Simulation summary

crystal & symmetry & case & lab value & method & remark & result \\
\hline
Sr$_{3}$SSe$_{2}$ & Immm & neutral Se vacancy (VSe), 30-atom supercell, elemental reference states & - & PBEsol & - & defect formation enthalpy ΔH$_{f}$ 4.5 eV \\
Y$_{6}$Bi$_{5}$Te & C2/m & (010)-oriented surface, 6.6-Å-thick slab & - & HISS & doubtful: it includes the strain energy of another functional's geometry & surface energy per unit area 1.2 J/m² \\
MnRhSb & F-43m & (110) surface, 8.5 Å film & - & HSE06 & - & electron work function 4.4 eV \\
W$_{3}$Mo$_{2}$ & R$\bar{3}$m & (0001)-oriented surface, 9.1-Å-thick slab & - & r2SCAN & - & electron work function 4.1 eV \\
MnSnS$_{4}$ & P2/m & sheet, 3L & - & r2SCAN+rVV10 & - & net magnetic moment μ 0.5 μB/atom \\
Mg$_{5}$Ni & P$\bar{6}$2m & neutral Mg-on-Ni antisite defect (MgNi), simulation box of 36 atoms & - & PBEsol & - & density of states N(E) averaged over approximately E$_{F}$ ± 0.4 eV 0.403 states/eV per atom \\
FePt5 & P4/mmm & (110) surface, 3.9 Å film & - & r2SCAN & doubtful & electron work function 5.5 eV \\
Ag$_{8}$Sn & I4/mmm & - & - & r2SCAN & - & volumetric mass density 10.09 g/cm3; mean nearest-neighbour distance 2.892 Å; lattice parameter a 8.891 Å; c-axis lattice parameter 4.088 Å; average distance d$_{avg}$ from Ag to the 12 nearest atoms 2.936 Å \\
D03 Fe$_{3}$Ge & - & Ag atom occupying a Fe lattice site (AgFe) (next to 4 Fe and 4 Ge), dopant: Ag, 8.33% & - & r2SCAN & - & density of states N(E) averaged over approximately E$_{F}$ ± 0.4 eV 0.642 states/eV per atom; spin polarisation near the Fermi level -43.16 %; total spin moment m$_{s}$ of the cell 27.65 Bohr magnetons; largest local spin magnetic moment μ$_{spin}$ 2.815 Bohr magnetons \\
Lu$_{2}$ZnO$_{4}$ & C2/m & Al atom occupying a Zn lattice site (AlZn), 1 of 4 replaced & - & PBE0-1/3 & doubtful & computed widest DOS gap near the Fermi level E$_{F}$ 2.408 eV \\
Pt$_{6}$Ge$_{3}$Si & C2/m & neutral Ge-on-Pt antisite defect (GePt) (next to 3 Ge, 5 Pt and 2 Si), simulation box of 30 atoms & - & r2SCAN & - & average outward displacement of the defect's nearest neighbors 0.027 Å; greatest distance moved by any host atom 0.279 Å \\
Ge$_{2}$Mg$_{2}$SeS$_{2}$Te & Cm & - & - & PET-MAD-S 1.6 (machine-learned potential) & - & formation energy -0.8 eV atom⁻¹ \\
CdAt2 & R-3m & sheet, 2 layers & - & PBEsol+D3 & - & CBM depth below vacuum 4.0 eV \\
Mg$_{3}$IrGa$_{3}$Ge$_{2}$ & P$\bar{6}$2m & (10$\bar{1}$0)-oriented surface, 11.8-Å-thick slab & - & PBEsol & - & surface energy per unit area 0.9 J/m² \\
magnesium metagermanate ilmenite & - & Co atom occupying a Mg lattice site (CoMg), dopant: Co, 25% & undoped MgGeO3 (Pbca): optical gap = 5.68 eV (polycrystal, 295 K, diffuse reflectance) & HSE06 & - & computed widest DOS gap near the Fermi level E$_{F}$ 4.580 eV; computed energy gap between occupied and unoccupied states 4.580 eV; total spin moment m$_{s}$ of the cell 3 Bohr magnetons; largest local spin magnetic moment μ$_{spin}$ 2.673 Bohr magnetons \\
Rb₂AsH & Cmcm & K on the Rb site, sublattice concentration 1/16 & - & HSE06 & - & computed widest DOS gap near the Fermi level E$_{F}$ 1.626 eV; computed energy gap between occupied and unoccupied states 1.626 eV \\
Y$_{4}$GeBiSe$_{2}$ & P2/m & Pb atom occupying a Bi lattice site (PbBi), 1 of 4 replaced & - & r2SCAN+SOC & doubtful: it includes the strain energy of another functional's geometry & substitution energy 0.6 eV \\
Ba$_{2}$Ti$_{6}$O$_{13}$ & C2/m & Lu atom occupying a Ti lattice site (LuTi) (site 3 of 3), 1 of 12 replaced & - & r2SCAN & - & substitution energy -1.0 eV \\
SrPd$_{2}$GaSn & P4/nmm & (100)-oriented surface, 6.9-Å-thick slab & - & PBEsol & - & surface energy per unit area 1.0 J/m² \\
Zr$_{5}$Te$_{6}$ & P$\bar{3}$m1 & Sb atom occupying a Zr lattice site (SbZr) (site 1 of 4), 1 of 15 replaced & - & PBEsol & - & substitution energy 3.3 eV \\
Cu$_{2}$Al$_{2}$SSe$_{3}$ & C2 & - & - & TASK & - & computed widest DOS gap near the Fermi level E$_{F}$ 2.429 eV; computed energy gap between occupied and unoccupied states 2.429 eV \\
WRhCo$_{2}$ & Amm2 & neutral Co vacancy (VCo) (site 3 of 3), simulation box of 32 atoms & - & HSE03 & - & density of states N(E) averaged over approximately E$_{F}$ ± 0.4 eV 0.449 states/eV per atom; spin polarisation near the Fermi level 9.21 %; total spin moment m$_{s}$ of the cell 17.89 Bohr magnetons; largest local spin magnetic moment μ$_{spin}$ 1.786 Bohr magnetons \\
BaFeS$_{2}$O$_{8}$ & P$\bar{3}$ & neutral Fe interstitial (Fe$_{i}$), 36-atom supercell, elemental reference states & - & PBEsol & - & defect formation enthalpy ΔH$_{f}$ 3.1 eV \\
Ta$_{5}$Mo$_{4}$Pt & P4/mmm & (101)-oriented surface, 12.6-Å-thick slab & - & HSE06 & doubtful: it includes the strain energy of another functional's geometry & surface energy per unit area 3.2 J/m² \\
Sr2AuIn3 & Cm & neutral In vacancy (site 2 of 3), 24-atom cell & - & r2SCAN & - & density of states N(E) averaged over approximately E$_{F}$ ± 0.4 eV 0.502 states/eV per atom \\
Ni$_{8}$SnAs$_{2}$ & P$\bar{1}$ & (100)-oriented surface, 8.2-Å-thick slab & - & MS-PBEl & - & density of states N(E) averaged over approximately E$_{F}$ ± 0.2 eV 0.813 states/eV per atom \\
RbAuC$_{2}$ & P4/mmm & Sr atom occupying a Rb lattice site (SrRb), 1 of 8 replaced & - & PET-OMat-S (machine-learned potential) & - & substitution energy -1.3 eV \\
HfPtSi & Pnma & Sn atom occupying a Pt lattice site (SnPt), 1 of 8 replaced & - & r2SCAN & - & lattice parameter a 6.578 Å; unit-cell parameter b 3.923 Å; c-axis lattice parameter 7.602 Å; mean dopant–neighbour distance over the 12 closest atoms 2.904 Å; relative change in volume per atom 2.162 % \\
Mg3HfZr2Ni3 & Amm2 & - & - & HSE06 & - & density of states N(E) averaged over approximately E$_{F}$ ± 0.4 eV 0.648 states/eV per atom; MgZrNi–MgHfNi mixing energy (P$\bar{6}$2m endmembers as reference) -0.206 meV atom⁻¹ \\
Nb$_{2}$Co$_{2}$In & P4/mbm & (100)-oriented surface, 3.5-Å-thick slab & - & LDA & - & density of states N(E) averaged over approximately E$_{F}$ ± 0.2 eV 2.016 states/eV per atom; spin polarisation near the Fermi level 11.96 %; largest local spin magnetic moment μ$_{spin}$ 0.246 Bohr magnetons \\
La$_{8}$IrPt$_{5}$ & I$\bar{4}$ & neutral La vacancy (VLa) (next to 3 Pt), 28-atom supercell, elemental reference states & - & HSE06 & doubtful: it includes the strain energy of another functional's geometry & defect formation enthalpy ΔH$_{f}$ 2.0 eV \\
Sr3Ca3As4P2 & P-62m & Sn substituting for P, 1 in 6 & - & LDA & doubtful & total spin moment m$_{s}$ of the cell 0.002 Bohr magnetons; largest local spin magnetic moment μ$_{spin}$ 0.000 Bohr magnetons \\